Simulation summary

Zn4Si10O23F2 (space group P21212, No. 18); HSE06; computed smallest valence-to-conduction band separation at the same k-point: 5.87 eV
Hg3ZnAs2Br2 (space group Pc, No. 7); r²SCAN; computed smallest valence-to-conduction band separation at the same k-point: 1.81 eV
NiAs2S4 (space group P21/c, No. 14); HSE06+D3; computed smallest valence-to-conduction band separation at the same k-point: 1.98 eV; mass density: 3.83 g/cm3; decomposition energy (negative if stable): 160 meV atom⁻¹
K4Na3LiSi8 (space group P21/c, No. 14); HSE06; computed smallest valence-to-conduction band separation at the same k-point: 1.91 eV
bixbyite In2O3 (space group Ia-3); HSE06; computed smallest valence-to-conduction band separation at the same k-point: 2.63 eV; mass density: 7.07 g/cm3; decomposition energy (negative if stable): -533 meV atom⁻¹ [expt.: band gap 2.6 eV, density 7.179 g/cm³ (D5_3)]
Rb2Sc(HPO3)2Cl (space group P-3m1); HSE06; computed smallest valence-to-conduction band separation at the same k-point: 6.28 eV
In3AlF6 (space group R-3); HSE06; computed smallest valence-to-conduction band separation at the same k-point: 3.26 eV
TiNbVO6 (space group P21); HSE06; computed smallest valence-to-conduction band separation at the same k-point: 2.34 eV
Ga2Al3P3Se3 (space group Pmc21, No. 26); r2SCANh; computed smallest valence-to-conduction band separation at the same k-point: 2.92 eV; bandgap calculated with spin–orbit coupling (SOC): 2.67 eV; mass density: 3.70 g/cm3; decomposition energy (negative if stable): 27 meV atom⁻¹
AlSiCN (space group Pmn21, No. 31); HSE06; computed smallest valence-to-conduction band separation at the same k-point: 4.79 eV
Cu3VSeS3 (space group Pmn21); HSE06; computed smallest valence-to-conduction band separation at the same k-point: 1.28 eV; bandgap calculated with spin–orbit coupling (SOC): 0.94 eV
boron antimonide (space group F-43m, No. 216); HSE06; computed smallest valence-to-conduction band separation at the same k-point: 3.58 eV; bandgap calculated with spin–orbit coupling (SOC): 1.11 eV; mass density: 6.17 g/cm3; decomposition energy (negative if stable): 300 meV atom⁻¹
SrCdO2 (space group Fd-3m, No. 227); HSE06; computed smallest valence-to-conduction band separation at the same k-point: 3.68 eV
Pb4MgSe5 (space group C2/m, No. 12); HSE06; computed smallest valence-to-conduction band separation at the same k-point: 1.26 eV
cubic K2Cd2(SO4)3; HSE06; computed smallest valence-to-conduction band separation at the same k-point: 5.85 eV; bandgap calculated with spin–orbit coupling (SOC): 5.84 eV; mass density: 3.49 g/cm3; decomposition energy (negative if stable): 5 meV atom⁻¹ [expt.: K2Cd2(SO4)3 (orthorhombic, P212121): density 3.7 g/cm³ (single crystal)]
YInN2 (space group R-3m, No. 166); HSE06; computed smallest valence-to-conduction band separation at the same k-point: 2.95 eV
Na2SnS3 (space group C2/m); HSE06; computed smallest valence-to-conduction band separation at the same k-point: 2.71 eV
Ba2BiAlTe3Se2 (space group Pnma, No. 62); r²SCAN; computed smallest valence-to-conduction band separation at the same k-point: 1.97 eV
TlCuO (space group Cmcm, No. 63); r2SCAN+U; computed smallest valence-to-conduction band separation at the same k-point: 0.77 eV
Gd5Zn2As3O5 (space group P3m1, No. 156); LAK; computed smallest valence-to-conduction band separation at the same k-point: 1.13 eV
Zr2Nb2MoN6 (space group Cmcm); HSE06; computed smallest valence-to-conduction band separation at the same k-point: 0.46 eV
ordered CdSb0.5As1.5 (space group C2, No. 5); HSE06; computed smallest valence-to-conduction band separation at the same k-point: 1.39 eV
Fe2GeS4 (space group Pnma); HSE06; computed smallest valence-to-conduction band separation at the same k-point: 2.09 eV [expt.: band gap 1.36 eV (direct)]
Tl2SnBr6 (space group Fm-3m, No. 225); HSE06; computed smallest valence-to-conduction band separation at the same k-point: 2.17 eV
Hf6CI12 (space group R-3, No. 148); HSE06; computed smallest valence-to-conduction band separation at the same k-point: 0.81 eV
BIBO (BIBO); HSE06; computed smallest valence-to-conduction band separation at the same k-point: 5.85 eV
Be3Sc2Th3O12 (space group Ia-3d, No. 230); r²SCAN; computed smallest valence-to-conduction band separation at the same k-point: 3.61 eV
Y9HgTaMo5O32 (space group P2, No. 3); PBEsol; computed smallest valence-to-conduction band separation at the same k-point: 1.35 eV
molybdic oxide (space group Pbcn, No. 60); HSE06; computed smallest valence-to-conduction band separation at the same k-point: 2.69 eV; mass density: 4.24 g/cm3 [expt.: MoO3 (Pnma): density 4.69 g/cm³ (298 K); MoO3 (orthorhombic alpha-MoO3, Pnma): smallest direct gap 3.2 eV (nanostructure, diffuse reflectance spectroscopy)]
Ba2Hf2Ge3O12 (space group P212121, No. 19); HSE06; computed smallest valence-to-conduction band separation at the same k-point: 5.88 eV; bandgap calculated with spin–orbit coupling (SOC): 5.88 eV
Mg2Ti3O8 (space group P-1, No. 2); PBE0; computed smallest valence-to-conduction band separation at the same k-point: 5.39 eV; mass density: 3.91 g/cm3; decomposition energy (negative if stable): 45 meV atom⁻¹
Tl4RaSe7 (space group Pc); HSE06; computed smallest valence-to-conduction band separation at the same k-point: 1.07 eV; bandgap calculated with spin–orbit coupling (SOC): 1.00 eV